Ba2O6SbTl (C2/m)
functional: HSE06
theoretical electronic band gap: 1.5 eV

Au5Ga2V (Pmc21)
functional: r2SCAN
theoretical electronic band gap: 0.0 eV

scheelite-type RbTcO4 (I41/a)
functional: QSGW
theoretical electronic band gap: 7.8 eV

B2F2O3Sr (P31m)
functional: PBE
theoretical electronic band gap: 6.8 eV

Sc2Se4Zn (Fd-3m)
functional: HSE06
theoretical electronic band gap: 1.0 eV
observed: band gap 1.35 eV (powder, diffuse reflectance)

BaFe2O4 (P21)
functional: r2SCAN+U
theoretical electronic band gap: 3.6 eV

Ba3ZnON2 (P4/mmm)
functional: an optimally tuned hybrid with spin-orbit coupling
theoretical electronic band gap: 1.3 eV

Cu3I14Ti3 (P1)
functional: r2SCAN+rVV10
theoretical electronic band gap: 0.5 eV

CuHfTi (Cmcm)
functional: PBE
theoretical electronic band gap: 0.0 eV

CaY2V2O8 (P-421m)
functional: r2SCAN+U
theoretical electronic band gap: 1.4 eV

BPtTe3 (R-3)
functional: HSE06+D3
theoretical electronic band gap: 0.0 eV

AuCaSb (F-43m)
functional: HSE06
theoretical electronic band gap: 0.0 eV

Li5SbS (P4/mmm)
functional: r2SCANh
theoretical electronic band gap: 1.4 eV

CaCeF6 (Fm-3m)
functional: HSE06
theoretical electronic band gap: 5.5 eV

CN2S2Cl2 (P21/m)
functional: r2SCAN+D4
theoretical electronic band gap: 1.1 eV

ordered InSb0.5As0.5 (P-4m2)
functional: HSE06+D3
theoretical electronic band gap: 0.3 eV
observed: InSb0.5As0.5 (alloy, zinc blende, F-43m): band gap 0.11 eV (film, 5 K, magneto-infrared transmission)

CsNaO (P4/nmm)
functional: r2SCAN
theoretical electronic band gap: 2.5 eV

F4Li2Mn (Fd-3m)
functional: PBE
theoretical electronic band gap: 3.1 eV

O6SiSrTe (P312)
functional: HSE06
theoretical electronic band gap: 5.4 eV

Cl7W2 (P42/mmc)
functional: r2SCAN+U+rVV10
theoretical electronic band gap: 1.3 eV

AsBa3N (P63/m)
functional: HSE06
theoretical electronic band gap: 1.9 eV

Cl2Lu2O5Sr3 (I4/mmm)
functional: r2SCAN
theoretical electronic band gap: 3.8 eV

Ti4MoAl5 (C2/m)
functional: r2SCAN
theoretical electronic band gap: 0.0 eV

AlFe4Si8 (P4/mmm)
functional: r2SCAN
theoretical electronic band gap: 0.0 eV

Cu2GaISe2 (P-4m2)
functional: HSE06
theoretical electronic band gap: 1.0 eV

HMn5Ni5 (C2/m)
functional: r2SCAN
theoretical electronic band gap: 0.0 eV

Hf2Ni (I4/mcm)
functional: PBE
theoretical electronic band gap: 0.0 eV
observed: band gap 0 eV (C16, a metal, no gap)

F7Tl3Zn2 (Cmmm)
functional: HSE06
theoretical electronic band gap: 4.5 eV

GdAg6In (Fm-3m)
functional: r2SCAN
theoretical electronic band gap: 0.0 eV

BrI2La (P-1)
functional: HSE06
theoretical electronic band gap: 3.5 eV

BiCsS4Si (P21/c)
functional: DD-RSH-CAM with spin-orbit coupling
theoretical electronic band gap: 3.2 eV

BGe3Hf5 (P63/mcm)
functional: r2SCAN+rVV10
theoretical electronic band gap: 0.0 eV